Simulation summary

orthorhombic AuSn2Sb2 (space group Aea2, orthorhombic), (001) in-plane biaxial strain of +2%, no out-of-plane cell relaxation by PBE => calculated E_gap 0.0 eV
rhombohedral LiBiF6 (space group R-3, rhombohedral) by r2SCAN => calculated E_gap 3.9 eV
orthorhombic BaSrTi2O6 (space group Cmmm, orthorhombic), fixed BaSrHf2O6 cell by PBEsol => calculated E_gap 1.4 eV; vs expt.: Ba0.5Sr0.5TiO3 (alloy, Pm-3m): optical gap 3.05 eV (film, spin-coated at 5500 rpm on Si(100), annealed 850 C, reflectance Tauc plot)
orthorhombic ZrSiS4 (space group Cmmm, orthorhombic) by r2SCAN+rVV10 => calculated E_gap 0.0 eV
tetragonal PbTiO3 (space group P4mm) by HSE06 => calculated E_gap 2.9 eV
GeSe, 2D sheet by RPBE (remark: doubtful: it relaxed to a cell whose proportions differ from the given one's by over 8%) => calculated E_gap 1.6 eV
OsSb2 (space group Pnnm) by HSE06@PBE => calculated E_gap 0.7 eV; vs expt.: band gap 0.2 eV
monoclinic Li2NiZrO4 (space group C2/m, monoclinic), -0.8% uniaxial deformation along [010] by PBE => calculated E_gap 1.2 eV
hexagonal MoFe6Co (space group P-6m2, hexagonal) by vdW-DF-cx => calculated E_gap 0.0 eV
TaTiIr4 (space group F-43m) by revPBE => calculated E_gap 0.0 eV
cubic AuCu2In (space group F-43m, cubic) by PBE => calculated E_gap 0.0 eV
orthorhombic PbZrCl6 (space group Pmma, orthorhombic) by HSE06 => calculated E_gap 0.0 eV
tetragonal SnSi2GeO8 (space group P-4m2, tetragonal) by LDA => calculated E_gap 3.7 eV
monoclinic Hf3Si3N8 (space group Pm, monoclinic) by GLLB-SC => calculated E_gap 4.2 eV
Ge2BiSb3Te8, 2D sheet, strained +2.25% along both in-plane axes by PW91 (remark: doubtful: the gap is so narrow that the bands may be crossed or inverted) => calculated E_gap 0.1 eV
trigonal BiNb2PS4 (space group P-3m1, trigonal) by revPBE => calculated E_gap 0.0 eV
tetragonal ordered Mg0.25Zn0.75O (space group I-42m, tetragonal) by GLLB-SC => calculated E_gap 3.3 eV; vs expt.: Mg0.25Zn0.75O (alloy, wurtzite, P63mc): band gap 3.8 eV (film, 300 K, optical absorption)
tetragonal MgSc2Ga2 (space group P4/mbm, tetragonal), (001) in-plane biaxial strain of +0.5% by r2SCAN => calculated E_gap 0.0 eV
tetragonal MgO (space group P4_2/mnm, tetragonal), fixed ZnO cell by HSE06 => calculated E_gap 5.3 eV; vs expt.: unstrained MgO (magnesia, Fm-3m): band gap 7.8 eV
monoclinic Sr2Hf2Pb2Bi (space group Cc, monoclinic) by rev-vdW-DF2 => calculated E_gap 0.0 eV
t-ZrO2 by B3PW91 => calculated E_gap 5.9 eV; vs expt.: band gap 5.8 eV (tetragonal)
trigonal TaNb3V2N6 (space group P3m1, trigonal), (0001) in-plane biaxial strain of +1.5% by PBE => calculated E_gap 0.0 eV
rhombohedral GaScO3 (space group R-3c, rhombohedral) by WC => calculated E_gap 3.2 eV
tetragonal BaTiO3, under uniaxial strain of -3% in the [001] direction, other dimensions fixed by GW (G₀W₀@LDA) => calculated E_gap 3.3 eV; vs expt.: unstrained BaTiO3 (tetragonal, P4mm): band gap 3.3 eV